DFT results

According to PET-OMat-S (machine-learned potential), AsCaPt (Pmc2_1) has a volume of 21.8 Å³/atom. According to PBEsol, In5S7 (C2/m) has a volume of 22.1 Å³/atom. At the PBEsol level, CdGe2Li4S8Zn (Amm2) (remark: doubtful: it relaxed to a cell whose proportions differ from the given one's by over 8%) shows a volume of 20.3 Å³/atom. At the PET-OMAD-S (machine-learned potential) level, C3GaGeNSi2 (Pm) shows a volume of 10.9 Å³/atom. According to r²SCAN+SOC, BaPdSi3 (I4mm) has a volume of 19.9 Å³/atom. According to HSE06, GeIrTi (Pnma) has a volume of 15.1 Å³/atom. At the MACE-MPA-0 (machine-learned potential) level, CoGeLaN (P4/nmm) shows a volume of 15.9 Å³/atom. At the MACE-MPA-0 (machine-learned potential) level, GeS2 (germanium disulphide) (Fdd2) shows a volume of 29.5 Å³/atom. In experiments on it, the volume is 24.82 Å³/atom (diffraction).